{"compound": "trigonal ordered Mg0.5Zn0.5Te(11-20) surface", "space_group": "P3m1, no. 156", "system": "4.4 Å film", "method": "r²SCAN", "theoretical smallest direct gap [eV]": 3.358}
{"compound": "orthorhombic ordered Ga0.2Al0.8As", "space_group": "Imm2, no. 44", "method": "HSE06@PBE", "theoretical smallest direct gap [eV]": 2.140}
{"compound": "Bi2O2Te", "space_group": "I4/mmm", "system": "(101) surface, 7.7 Å film", "method": "PBE+D4", "theoretical smallest direct gap [eV]": 1.102}
{"compound": "hexagonal CaFCl(11-20) surface", "space_group": "P6_3/mmc, no. 194", "system": "5.9 Å film", "method": "PBE+D3(BJ)", "theoretical smallest direct gap [eV]": 4.763}
{"compound": "rhombohedral indium aluminum oxide InAlO3(11-20) surface", "space_group": "R3m, no. 160", "system": "9.8 Å film", "method": "PBE", "theoretical smallest direct gap [eV]": 1.355}
{"compound": "rhombohedral ordered In0.25Ga0.25Al0.5P(11-20) surface", "space_group": "R3m, no. 160", "system": "7.9 Å film", "method": "r²SCAN", "theoretical smallest direct gap [eV]": 1.927}
{"compound": "monoclinic GaTe", "space_group": "C2/m, no. 12", "system": "ultrathin sheet, 1 layer", "observed": "GaTe (C2/m): band gap 1.67 eV (nanostructure, 4 layers, room-temperature photoluminescence peak)", "method": "PBE+D3(BJ)", "theoretical smallest direct gap [eV]": 1.430}
{"compound": "α-HGaO2", "observed": "HGaO2 (Pnma): band gap 5.27 eV (film)", "method": "LDA", "theoretical smallest direct gap [eV]": 3.598}
{"compound": "Si3N4", "system": "(0001) surface slab, about 7 Å thick", "method": "PBE", "theoretical smallest direct gap [eV]": 1.919}
{"compound": "trigonal ordered GaTe0.5Se0.5", "space_group": "P3m1, no. 156", "system": "ultrathin sheet, 1 layer", "observed": "GaTe0.5Se0.5 (alloy, monoclinic, C2/m): band gap 1.8 eV (nanostructure, photoluminescence)", "method": "HSE06@PBE", "theoretical smallest direct gap [eV]": 1.921}
{"compound": "trigonal indium aluminum arsenide InAl2As3(11-20) surface", "space_group": "P3m1, no. 156", "system": "4.2 Å film", "method": "HSE06@PBE", "theoretical smallest direct gap [eV]": 2.583}
{"compound": "rhombohedral cadmium chloride CdCl2", "space_group": "R-3m, no. 166", "system": "ultrathin sheet, 1 layer", "observed": "bulk CdCl2 (R-3m): band gap 6.4 eV (single crystal, near-normal-incidence reflectance)", "method": "PBE+D3", "theoretical smallest direct gap [eV]": 3.935}